Calculated properties

At the DFT-r2SCAN level, monoclinic Zn<sub>3</sub>Li<sub>2</sub>F<sub>8</sub> in C2/m shows a net magnetization of 0.00 μ_B/atom. At the Boltzmann equation in r2SCAN level, scheelite-type SrMoO4 in I41/a shows a wave-like tunneling fraction of the lattice thermal conductivity at 300 K calculated with r2SCAN of 7.50 %, a highest-to-lowest directional ratio of lattice thermal conductivity κ<sub>l</sub> at 300 K obtained by solving the BTE with r2SCAN force constants of 1.17, a lowest directional κ<sub>L</sub> at 300 K (r2SCAN, phonon BTE) of 3.32 W/(m K), an average frequency-normalised phonon broadening at 300 K at the r2SCAN level of 2.1 % and an isotropic average of the lattice thermal conductivity tensor at 300 K (Boltzmann transport, r2SCAN meta-GGA) of 3.69 W/(m K). When SrMoO4 (I41/a) is measured, the thermal conductivity is 4.2 W/(m K) (in the basal plane, 300 K). At the DFT-HSE06 level, Mg6ZrO8 in Fm-3m shows an E<sub>form</sub> of -2.83 eV atom⁻¹. According to r2SCAN+rVV10, monoclinic In<sub>2</sub>Li<sub>2</sub>GeS<sub>6</sub> in Cc has an incompressibility of 32 GPa. At the vdW-DF3-opt2 level, orthorhombic NbTe<sub>5</sub> in Cmcm shows a cell volume per atom of 30.7 A^3/atom. At the optB86b-vdW level, ZrOTe in P4/nmm shows a net magnetization of 0.00 μ_B/atom. At the DFT-r2SCAN level, rhombohedral IrCdF<sub>6</sub> in R-3 (remark: the magnetic order is undecided) shows a maximum local moment m<sub>max</sub> of 0.52 μB, a saturation magnetic polarisation J<sub>s</sub> of 0.10 T and an energy by which FM order is favored over the best competing order of 0.0 meV per magnetic atom. According to DFT-r2SCAN, the (211) facet of half-Heusler RuTaSb (remark: may be polar) has a surface energy γ of 2.22 J m-2. According to DFT-HSE06, trigonal GaInCu<sub>2</sub>O<sub>4</sub> in P-3m1 has a net magnetization of 0.00 μ_B/atom. At the Boltzmann equation in r2SCAN+U, with Ca's mass set to 50.9 level, CaVO2 in R-3m (temperature: 300, mass of: Ca, mass: 50.9) (remark: without scattering by spins) shows a directionally averaged κ<sub>L</sub> at 300 K from the r2SCAN+U phonon BTE with one element's mass altered of 28.15 W/(m K), a largest eigenvalue of the κ<sub>l</sub> tensor at 300 K (Peierls–Boltzmann equation, r2SCAN+U, mass of one species rescaled) of 28.91 W/(m K), a κ<sub>lat</sub> along the lowest-conductivity axis (T = 300 K, BTE, r²SCAN+U, mass of one atomic species changed) of 26.64 W/(m K), a κ<sub>L</sub>,max/κ<sub>L</sub>,min at 300 K with the mass of one element modified (r²SCAN+U, BTE) of 1.09, an isotopically pure κ<sub>lat</sub> at 300 K (orientational average, phonon BTE, r²SCAN+U, mass substitution on one element) of 28.84 W/(m K) and an a-axis lattice thermal conductivity at 300 K (BTE, r2SCAN+U, atomic mass of one element modified) of 28.91 W/(m K). At the derived from Eliashberg theory (on r2SCAN's linear response, with PBEsol's spin-orbit correction) level, TiW3 in Fm-3m shows a clean-limit depairing current density of 2.52 MA/cm². At the r2SCAN+rVV10 level, the (001) facet of monoclinic ZnN<sub>6</sub> in P2<sub>1</sub>/c shows a surface energy γ of 0.24 J m-2. According to r2SCAN+rVV10, cubic In<sub>3</sub>Ba<sub>12</sub>O<sub>4</sub> in Im-3 has a hyperbolic bandwidth of 0.00 eV, a CIE 1976 a,b chroma of 1, a L* colour parameter of 68.1, an a* (+ red, − green) of -1, a b* of 0.0 and a lowest principal plasma energy of 1.71 eV. At the DFT-r2SCAN level, ZrTiC in Imma shows a net magnetization of 0.00 μ_B/atom. At the DFT-r2SCAN level, monoclinic V<sub>3</sub>LaO<sub>9</sub> in P2<sub>1</sub>/m shows an E<sub>form</sub> of -2.84 eV atom⁻¹. According to r2SCAN+rVV10, the (113) facet of tetragonal W<sub>3</sub>Ta<sub>5</sub> in P4/mmm has a surface energy γ of 3.59 J m-2.